Calculated properties

Sn3S2Se4 in P-3m1, +4.5% biaxial strain in the (0001) plane by LDA (remark: doubtful: it relaxed to a cell whose proportions differ from the given one's by over 8%) => mean atomic volume 23.8 Å³ per atom
LaRuIn5 in P4/mmm by SCAN => mean atomic volume 23.9 Å³ per atom
Sr2PbSe3 in P-3m1 by MACE-MPA-0 (machine-learned potential) => mean atomic volume 31.1 Å³ per atom
Mn2Fe2Ni in I4mm, no. 107 by SevenNet-0 (machine-learned potential) => mean atomic volume 10.9 Å³ per atom
CdF2 in P3m1, no. 156 by r2SCAN+D3(BJ)-ATM => mean atomic volume 13.5 Å³ per atom [measured: CdF2 (Fm-3m): volume 13.03 Å³/atom (diffraction)]
Mg4ZnO5 in Immm, no. 71 by rigid-ion Morse (force field) => mean atomic volume 9.4 Å³ per atom
Ta4Rh4Ga2BiSb in I-4, no. 82 by r2SCAN+rVV10 => mean atomic volume 18.6 Å³ per atom
B4PAsSb2 in R3m, no. 160 by N12 => mean atomic volume 15.0 Å³ per atom
Cu3Au-type Pt3Sn, +2% biaxial strain in the (001) plane by MS0 => mean atomic volume 16.0 Å³ per atom [measured: unstrained Pt3Sn (Pm-3m): volume 16.00 Å³/atom (diffraction)]
Ta2WSi6 in C222 by HSE => mean atomic volume 14.0 Å³ per atom
CsMgN3O6 in R3, no. 146 by SevenNet-0 (machine-learned potential) => mean atomic volume 14.8 Å³ per atom
ScIn2GaN4 in C2/m by r²SCAN => mean atomic volume 11.6 Å³ per atom
Cs3RbAu2P2 in Pm, no. 6, -1.5% biaxial strain in the (001) plane by r²SCAN => mean atomic volume 34.0 Å³ per atom
AgAlO2 in I-42d, no. 122 by GGA-PBEsol => mean atomic volume 12.5 Å³ per atom [measured: AgAlO2 (P63/mmc): volume 11.09 Å³/atom (diffraction)]
InAlP2 in P-4m2, at 1.5 GPa by r2SCAN+D3(BJ) => mean atomic volume 22.3 Å³ per atom
HfNi2Ga in Immm, no. 71 by GGA-PBEsol => mean atomic volume 13.5 Å³ per atom [measured: HfNi2Ga (Fm-3m): volume 13.81 Å³/atom (diffraction)]
In4NSb2As in Pmm2, no. 25 by PET-OMAD-S (machine-learned potential) => mean atomic volume 27.3 Å³ per atom
YZn2Ga2 in I4/mmm, at 4.5 GPa by r2SCAN+SOC => mean atomic volume 17.1 Å³ per atom
MnP-type PdSi in Pnma, -3% biaxial strain in the (001) plane by GGA-PBEsol => mean atomic volume 14.1 Å³ per atom [measured: unstrained PdSi (Pnma): volume 14.51 Å³/atom (diffraction)]
V4Si3Ge in R3, no. 146 by PET-OMAD-S (machine-learned potential) => mean atomic volume 13.2 Å³ per atom
Rh2ZnIn in P4/mmm, no. 123, +1% biaxial strain in the (110) plane by HSE => mean atomic volume 15.0 Å³ per atom
Ga2B2AsBi3 in C2 by PET-OMAD-S (machine-learned potential) => mean atomic volume 23.2 Å³ per atom
Sr2HfZrO6 in Pm, no. 6 by GGA-PBEsol => mean atomic volume 18.2 Å³ per atom
Cr3Si-type V3Pt, +0.8% biaxial strain in the (001) plane by LDA => mean atomic volume 13.3 Å³ per atom [measured: unstrained V3Pt (Pm-3n): volume 13.89 Å³/atom (diffraction)]
Pt2CuGa in P4/mmm by HSE => mean atomic volume 14.0 Å³ per atom
YCuNiB2C in I-4m2, no. 119 by SevenNet-l3i5 (machine-learned potential) => mean atomic volume 11.2 Å³ per atom
LaScP in I4/mmm, no. 139 by GGA-PBEsol => mean atomic volume 22.6 Å³ per atom
RhPdZnAl in P4mm, no. 99, +3% uniaxial strain along [110] by r²SCAN => mean atomic volume 13.8 Å³ per atom
NbW3 in Immm, no. 71, at 6 GPa by HSE => mean atomic volume 15.9 Å³ per atom
ZrTiPd in P4/nmm, no. 129, +0.8% biaxial strain in the (001) plane by rev-vdW-DF2 => mean atomic volume 17.9 Å³ per atom
Ge3SSe2 in C2/c by PET-OMat-S (machine-learned potential) => mean atomic volume 21.9 Å³ per atom
Cs2Li2SeTe in P4mm, no. 99 by MS-PBEl => mean atomic volume 33.9 Å³ per atom